Calculated properties

We ran r2SCAN+rVV10 on Ni4SnS4 in I-42m, No. 121 and found that its V/N is 16.2 Å^3/atom.

When tetragonal zircon BiVO4 in I41/amd is calculated with PBEsol, the electron effective mass is 1.23 m0.

We ran PBEsol on Hf2Mn3Fe in R-3m (+2.25% biaxial strain in the (10-10) plane, other dimensions held) and found that its mean nearest-neighbour (NN) spacing is 2.577 Å, its minimum first-shell distance around Hf is 2.838 Å and its d_max from Hf to its first coordination shell is 3.057 Å.

We ran HSE06 on Mg5CaAs4 in P-3m1, No. 164 ((0001)-plane biaxial strain: +2%) and found that its calculated direct band gap is 1.667 eV, its hole conductivity effective mass (directional harmonic mean) is 0.232 m0, its strain energy Es is 7.108 meV per atom and its direction-averaged in-plane stress σip (positive for tension) is 2.503 GPa.

When Al3Rh2W in P4/mmm, No. 123 is calculated with HLE17, the electronic density of states near the Fermi level (within about 0.2 eV) is 0.641 states/eV per atom.

We ran PBEsol on Pt3Co3ReMn2V3 in P-1, No. 2 ((100)-plane biaxial strain: +1.5%) (remark: doubtful) and found that its length of lattice vector a is 5.146 Å, its length of lattice vector b is 5.303 Å, its lattice parameter c is 6.468 Å, its D_calc is 13.17 g/cm3, its mean nearest-neighbour (NN) spacing is 2.566 Å and its minimum first-shell distance around Co is 2.555 Å.

We ran SCAN+rVV10 on Al5Ru2Ta in I4/mmm, No. 139 (remark: doubtful: it includes the strain energy of another functional's geometry) and found that its formation energy is -0.53 eV atom⁻¹.

We ran PBEsol on GaPbBO4 in Pnma, No. 62 and found that its V/N is 12.2 Å^3/atom. Experiment gives GaPbBO4 (Pnma) a volume of 12.14 Å³/atom (299 K, diffraction).

When NbMn2Te6 in C2/m (-1.6% biaxial strain in the (010) plane) is calculated with HSEsol, the calculated band gap Eg is 0.00 eV.

When V6Ru7 in R-3m (+0.75% uniaxial strain along [0001]) is calculated with PET-OMat-S (machine-learned potential), the strain energy Es is 0.406 meV per atom and the uniaxial normal stress (compression negative) is 1.343 GPa.

We ran PBEsol on PbTlIBr2 in Cmc2_1, No. 36 (with the lattice vectors of CsPbIBr2) (remark: doubtful) and found that its electron effective mass is 0.43 m0.

We ran r2SCAN+D3(BJ) on Pt2Sn2VS10 in P-3m1, No. 164 and found that its largest on-site spin moment is 1.341 μ_B.